Simulation summary

formula  space group  case  theory  remark  result  lab value
Sn6GeSi3  R3m  -  r²SCAN  doubtful: the k-mesh, or the interpolation on it, may be too coarse  density of electronic states g(E) within roughly 0.2 eV on either side of the Fermi level 0.099 states/eV per atom  -
Li₃NbV₂Co₃Al₃  Imm2  -  GGA-PBEsol  -  mean atomic volume 12.0 A^3/atom  -
CuAsS  P-3m1  -0.8% biaxial strain in the (10-10) plane  r²SCAN  -  cell parameter along the c axis 9.351 Å; calculated density 4.946 g/cm3; mean NN distance 2.255 Å; shortest S–neighbor distance in the first coordination shell 2.159 Å; largest S–ligand distance in the first coordination shell 2.258 Å; lattice strain perpendicular to the (101̄0) planes 0.924 %  unstrained CuAsS (lautite, Pna21): density = 4.878 g/cm³ (from X-ray cell)
RbSrTlCl₆ (rubidium strontium thallium chloride)  P312  lattice fixed to that of CsSrTlCl₆  HSE06+BSE  -  binding energy of the lowest Q = 0 exciton 2.148 eV; first bright exciton energy EX 2.234 eV  -
HfZr3O8  P2/m  -  r²SCAN  -  mean atomic volume 12.8 A^3/atom  -
MnCoTe  F-43m  +1.5% uniaxial strain along [111]  rMS-RPBEl  -  total magnetic moment per atom 1.33 μB/atom  -
epsilon-titanium(II) oxide  -  +1.5% (0001) biaxial strain  WC  -  density of electronic states g(E) within roughly 0.2 eV on either side of the Fermi level 0.159 states/eV per atom  -
BaZnTe₂O₇  Ama2  -3% biaxial strain in (001), no Poisson relaxation  MACE-MPA-0 (machine-learned potential)  -  strain energy Es 16.14 meV per atom; mean in-plane stress (negative in compression) -6.213 GPa  -
GaBiS4  Cmmm  -  mTASK  -  density of electronic states g(E) within roughly 0.2 eV on either side of the Fermi level 0.450 states/eV per atom  -
Lu₂Hf₂O₅Se₂  I4/mmm  -  GGA-PBEsol  -  single-crystal elastic constant C13 96.06 GPa; single-crystal elastic constant C33 201.4 GPa; single-crystal elastic constant C44 36.43 GPa; VRH Poisson's ratio 0.318; longitudinal sound velocity vl (polycrystalline) 4.863 km s⁻¹; transverse wave speed cT in a polycrystalline solid 2.513 km s⁻¹  -
SnHfGe₂O₇  C2  -  optPBE-vdW  -  hole eff. mass (directional harmonic avg.) 1.862 mₑ  -
InAl₄N₅ (indium aluminum nitride)  R3̄m  -  vdW-DF3-opt2  doubtful: it includes the strain energy of another functional's geometry  formation energy per atom -1.02 eV atom⁻¹  -
ZrSn₃S₇Se  P3m1  shear strain of +2.25% between the [112̄0] and [11̄00] directions  HSE06+D3(BJ)  -  calculated lowest direct band-gap energy E_dir 1.712 eV; strain energy Es 1.891 meV per atom; shear stress 1.223 GPa  -
aluminium monotelluride  R3̄m  -  rVV10  -  calculated band-gap energy 0.78 eV  -
K₃La₂TbS₆ (potassium lanthanum terbium sulfide)  C2/m  -  GGA-PBEsol  -  arithmetic mean of the Voigt and Reuss shear moduli 24.97 GPa; Young's modulus E in the Hill approximation 62.44 GPa; highest Γ-point phonon frequency of the simulation cell 250.1 1/cm; maximum site-projected spin moment 5.860 μB; KTbS₂–KLaS₂ mixing energy (R3̄m endmembers as reference) 5.099 meV per atom; VRH Poisson's ratio 0.250  -
AgCuIn2Se4  I-42m  -  HSE  -  calculated band-gap energy 0.61 eV  AgCuIn2Se4 (alloy, I-42d): band gap = 1.09 eV (film, 300 K, optical transmission)
Sr₃Al₂As₄ (strontium aluminum arsenide)  C2/c  under 1 GPa pressure  r²SCAN  -  calculated band-gap energy 1.51 eV  -
GaSeBr  P2₁/m  -  r2SCAN+D3(BJ)  -  lowest zone-centre optic mode frequency (negative when imaginary) 48.16 1/cm  -
Ba-Co-In compound Ba₂CoIn  R3m  -  GGA-PBEsol  -  single-crystal elastic constant C44 2.93 GPa  -
Cd₃ZnSe₄ (cadmium zinc selenide)  Amm2  shear strain of +2.4% between the [010] and [100] directions  HSE  -  calculated lowest direct band-gap energy E_dir 1.542 eV; strain energy Es 0.549 meV per atom; shear stress 0.267 GPa  -
MgAgCl₃ (magnesium silver chloride)  R3̄  +1.5% (0001) biaxial strain  PET-OMAD-S+D3(BJ) (machine-learned potential)  -  strain energy Es 1.567 meV per atom; mean in-plane stress (negative in compression) 0.716 GPa  -
Zn₄SeS₃  P4̄3m  -  vdW-DF3-opt2  -  mean atomic volume 20.3 A^3/atom  -
niobium digermanide  I4/mmm  -  r²SCAN  without LO-TO splitting  highest Γ-point phonon frequency 215 1/cm  -
calcium disilicide  P4₃32  -  r²SCAN  -  formation energy per atom -0.38 eV atom⁻¹  CaSi2 (C12, R-3m): formation enthalpy = -151 kJ/mol (298 K)
Ti-Nb-Mn compound TiNb₂Mn₃  P4/mmm  -  optB88-vdW  -  total magnetic moment per atom 0.00 μB/atom  -
B11 TiAu  P4/nmm  uniaxially strained by +2.4% along [001]  DFT-LDA  -  lowest zone-centre optic mode frequency (negative when imaginary) 104.7 1/cm  -
Sc₃Bi₂Se (scandium bismuth selenide)  C2/m  -  HSE  -  mean atomic volume 24.6 A^3/atom  -
BaCaBiSbO6  R3  -  GGA-PBEsol  -  total (electronic + ionic) dielectric constant 24.3  -
WVSiGe₃  Amm2  -  PET-OMAD-S (machine-learned potential)  -  bulk modulus 172 GPa  -
Rh₂PdAuNi₄Ge₄  I4mm  +0.8% (001) biaxial strain  v2-sregTM  -  density of electronic states g(E) within roughly 0.4 eV on either side of the Fermi level 0.330 states/eV per atom  -
Rb₂BaCd₂O₄ (rubidium barium cadmium oxide)  C2/m  -  HSE  -  calculated density 5.158 g/cm3; mean NN distance 2.349 Å; cell parameter a 13.19 Å; b 3.910 Å; cell parameter along the c axis 9.577 Å; β (conventional cell) 128.9 degrees  -
TaW₃C₂N₂  P3m1  -  PET-OMAD-S (machine-learned potential)  -  lowest zone-centre optic mode frequency (negative when imaginary) 93.15 1/cm  -